We ran HSE06+D3 on LiCdI<sub>3</sub> in C2/m, No. 12 and found that its lattice constant a is 14.66 Å, its unit-cell parameter b is 4.330 Å, its c-axis lattice parameter is 11.99 Å, its theoretical density is 4.374 g/cm³, its average nearest-neighbor distance ⟨d<sub>NN</sub>⟩ is 2.807 Å and its conventional unit-cell parameter β is 93.95 deg. We ran r2SCAN on Ba<sub>2</sub>CaNbS<sub>6</sub> in C2/m, No. 12 (under an applied pressure of 2 GPa) and found that its lattice constant a is 12.27 Å, its unit-cell parameter b is 6.679 Å, its c-axis lattice parameter is 7.478 Å, its theoretical density is 3.993 g/cm³, its average nearest-neighbor distance ⟨d<sub>NN</sub>⟩ is 2.589 Å and its minimum first-shell coordination distance d<sub>min</sub> of S is 2.419 Å. We ran PBEsol on CsNpCuS3 in Cmcm (+1% uniaxial strain along [010]) and found that its lattice constant a is 3.916 Å, its unit-cell parameter b is 15.26 Å, its c-axis lattice parameter is 10.06 Å, its theoretical density is 5.852 g/cm³, its average nearest-neighbor distance ⟨d<sub>NN</sub>⟩ is 2.548 Å and its minimum first-shell coordination distance d<sub>min</sub> of S is 2.275 Å. Experiment gives CsNpCuS3 (Cmcm) a = 3.964, b = 15.162, c = 10.203 Å (100 K, diffraction, on the paper's own axes). We ran r2SCAN on MnRh<sub>2</sub>WO<sub>8</sub> in Cmmm, No. 65 (-3.6% equibiaxial strain in (100)) and found that its lattice constant a is 6.546 Å, its unit-cell parameter b is 6.230 Å, its c-axis lattice parameter is 5.847 Å, its theoretical density is 7.975 g/cm³, its average nearest-neighbor distance ⟨d<sub>NN</sub>⟩ is 1.904 Å and its minimum first-shell coordination distance d<sub>min</sub> of W is 1.896 Å. We ran r2SCAN on Nb<sub>7</sub>Mo in P4/mmm, No. 123 (+1.5% equibiaxial strain in (110)) and found that its lattice constant a is 3.263 Å, its c-axis lattice parameter is 13.37 Å, its theoretical density is 8.710 g/cm³, its average nearest-neighbor distance ⟨d<sub>NN</sub>⟩ is 2.797 Å, its minimum first-shell coordination distance d<sub>min</sub> of Nb is 2.766 Å and its maximum distance from Nb to its first-shell neighbors is 3.402 Å. When Cr<sub>8</sub>Al in I4/mmm, No. 139 is calculated with r2SCAN, the lattice constant a is 8.566 Å, the c-axis lattice parameter is 2.829 Å, the theoretical density is 7.087 g/cm³, the average nearest-neighbor distance ⟨d<sub>NN</sub>⟩ is 2.405 Å, the minimum first-shell coordination distance d<sub>min</sub> of Cr is 2.316 Å and the maximum distance from Cr to its first-shell neighbors is 2.986 Å. We ran r2SCAN on Sc<sub>3</sub>TiN<sub>2</sub> in P6<sub>3</sub>/mmc, No. 194 (under an applied pressure of 6 GPa) and found that its lattice constant a is 3.116 Å, its c-axis lattice parameter is 20.31 Å, its theoretical density is 4.098 g/cm³ and its average nearest-neighbor distance ⟨d<sub>NN</sub>⟩ is 2.344 Å. We ran r2SCAN on Co<sub>2</sub>PtAl<sub>4</sub> in C2/m, No. 12 (100% unlike-species pairs, R-3m ordering) and found that its lattice constant a is 7.065 Å, its unit-cell parameter b is 4.079 Å, its c-axis lattice parameter is 6.928 Å, its theoretical density is 7.445 g/cm³ and its average nearest-neighbor distance ⟨d<sub>NN</sub>⟩ is 2.425 Å. We ran r2SCAN on MgPb<sub>3</sub>SnS<sub>5</sub> in R3m, No. 160 and found that its lattice constant a is 4.078 Å, its c-axis lattice parameter is 50.81 Å, its theoretical density is 6.297 g/cm³ and its average nearest-neighbor distance ⟨d<sub>NN</sub>⟩ is 2.866 Å. When GdTe<sub>2</sub> in P4/nmm, No. 129 (uniaxial [001] strain of +1%) is calculated with PBEsol, the lattice constant a is 4.378 Å, the c-axis lattice parameter is 8.935 Å, the theoretical density is 7.998 g/cm³, the average nearest-neighbor distance ⟨d<sub>NN</sub>⟩ is 3.165 Å, the minimum first-shell coordination distance d<sub>min</sub> of Gd is 3.200 Å and the maximum distance from Gd to its first-shell neighbors is 3.270 Å. We ran r2SCAN on CuNbO<sub>3</sub> in P2<sub>1</sub>/c, No. 14 (-0.8% equibiaxial strain in (100)) and found that its lattice constant a is 5.697 Å, its unit-cell parameter b is 5.086 Å, its c-axis lattice parameter is 7.628 Å, its theoretical density is 6.167 g/cm³, its average nearest-neighbor distance ⟨d<sub>NN</sub>⟩ is 1.919 Å and its minimum first-shell coordination distance d<sub>min</sub> of Nb is 1.891 Å. We ran PBE+U on KVWO<sub>6</sub> in Ima2, No. 46 and found that its lattice constant a is 7.067 Å, its unit-cell parameter b is 10.34 Å and its c-axis lattice parameter is 7.349 Å. When Bi<sub>2</sub>O<sub>2</sub>S in Pnnm, No. 58 (+1.5% equibiaxial strain in (100)) is calculated with HSE06, the lattice constant a is 3.865 Å, the unit-cell parameter b is 12.10 Å, the c-axis lattice parameter is 3.894 Å, the theoretical density is 8.790 g/cm³, the average nearest-neighbor distance ⟨d<sub>NN</sub>⟩ is 2.362 Å and the minimum first-shell coordination distance d<sub>min</sub> of O is 2.199 Å. When Bi2O2S (Pnnm) is measured, a = 3.874 Å (X-ray diffraction, on the paper's own axes). We ran HSE06+D3 on ordered Sc<sub>2</sub>Se<sub>1.5</sub>Te<sub>1.5</sub> in R-3m, No. 166 and found that its lattice constant a is 3.984 Å, its c-axis lattice parameter is 59.52 Å, its theoretical density is 4.869 g/cm³, its average nearest-neighbor distance ⟨d<sub>NN</sub>⟩ is 2.758 Å, its minimum first-shell coordination distance d<sub>min</sub> of Sc is 2.614 Å and its maximum distance from Sc to its first-shell neighbors is 2.867 Å. When CS2 in P42/mnm (at 4 GPa) is calculated with HSE06+D3, the lattice constant a is 4.769 Å, the c-axis lattice parameter is 5.505 Å, the theoretical density is 2.019 g/cm³, the average nearest-neighbor distance ⟨d<sub>NN</sub>⟩ is 1.535 Å and the avg. 1NN shell distance (S site) is 1.535 Å. Experiment gives CS2 (Cmce) at ambient pressure a density of 1.554 g/cm³. We ran HSE06 on chalcopyrite AgInSe2 in I-42d (+2.4% uniaxial strain along [001]) and found that its lattice constant a is 6.103 Å, its c-axis lattice parameter is 12.18 Å, its theoretical density is 5.571 g/cm³, its average nearest-neighbor distance ⟨d<sub>NN</sub>⟩ is 2.625 Å, its minimum first-shell coordination distance d<sub>min</sub> of Se is 2.609 Å and its maximum distance from Se to its first-shell neighbors is 2.674 Å. As measured, unstrained AgInSe2 (chalcopyrite, I-42d) has a = 6.102, c = 11.69 Å (298 K) and a density of 5.8 g/cm³. When Fe<sub>3</sub>B in Pnma, No. 62 (uniaxial [001] strain of +0.5%) is calculated with PBEsol, the lattice constant a is 5.238 Å, the unit-cell parameter b is 6.513 Å, the c-axis lattice parameter is 4.342 Å, the theoretical density is 7.998 g/cm³, the average nearest-neighbor distance ⟨d<sub>NN</sub>⟩ is 2.045 Å and the minimum first-shell coordination distance d<sub>min</sub> of B is 2.030 Å. Experimentally, Fe3B (Pnma) has a = 5.43, b = 6.66, c = 4.45 Å (polycrystal, X-ray and electron diffraction, on the paper's own axes). Experimentally, unstrained Fe3B (phase not stated) has a density of 7.383 g/cm³ (X-ray). We ran HSE06 on Sr<sub>2</sub>Bi<sub>2</sub>O<sub>2</sub>Se<sub>3</sub> in C2/m, No. 12 (-1.5% equibiaxial strain in (001)) and found that its lattice constant a is 13.39 Å, its unit-cell parameter b is 4.032 Å, its c-axis lattice parameter is 9.628 Å, its theoretical density is 6.549 g/cm³, its average nearest-neighbor distance ⟨d<sub>NN</sub>⟩ is 2.433 Å and its minimum first-shell coordination distance d<sub>min</sub> of Sr is 2.455 Å. We ran r2SCAN on BaSrMgGa<sub>2</sub>As<sub>4</sub> in Cm, No. 8 and found that its lattice constant a is 15.85 Å, its unit-cell parameter b is 4.037 Å, its c-axis lattice parameter is 7.436 Å, its theoretical density is 5.078 g/cm³, its average nearest-neighbor distance ⟨d<sub>NN</sub>⟩ is 2.668 Å and its conventional unit-cell parameter β is 108.8 deg. We ran r2SCAN on BaSrNi2Zn2Ge4 in C222 (at 12 GPa) and found that its lattice constant a is 5.823 Å, its unit-cell parameter b is 10.13 Å, its c-axis lattice parameter is 5.826 Å, its theoretical density is 7.381 g/cm³, its average nearest-neighbor distance ⟨d<sub>NN</sub>⟩ is 2.560 Å and its minimum first-shell coordination distance d<sub>min</sub> of Sr is 3.172 Å. We ran r2SCAN on Ag<sub>3</sub>HfF<sub>7</sub> in Cm, No. 8 and found that its lattice constant a is 7.711 Å, its unit-cell parameter b is 7.537 Å, its c-axis lattice parameter is 6.238 Å, its theoretical density is 6.709 g/cm³, its average nearest-neighbor distance ⟨d<sub>NN</sub>⟩ is 2.129 Å and its conventional unit-cell parameter β is 119.9 deg. We ran HSE06 on Ca2ZrO4 in I4/mmm and found that its lattice constant a is 4.082 Å, its c-axis lattice parameter is 12.07 Å, its theoretical density is 3.886 g/cm³ and its average nearest-neighbor distance ⟨d<sub>NN</sub>⟩ is 2.089 Å. We ran r2SCAN on Zr<sub>5</sub>NiZn<sub>4</sub> in P4/mmm, No. 123 and found that its lattice constant a is 3.295 Å, its c-axis lattice parameter is 16.51 Å, its theoretical density is 7.194 g/cm³, its average nearest-neighbor distance ⟨d<sub>NN</sub>⟩ is 2.845 Å, its minimum first-shell coordination distance d<sub>min</sub> of Ni is 2.791 Å and its maximum distance from Ni to its first-shell neighbors is 2.791 Å. When Ta<sub>7</sub>Rh<sub>6</sub> in R-3m, No. 166 is calculated with r2SCAN, the lattice constant a is 5.211 Å, the c-axis lattice parameter is 26.68 Å, the theoretical density is 14.96 g/cm³ and the average nearest-neighbor distance ⟨d<sub>NN</sub>⟩ is 2.639 Å.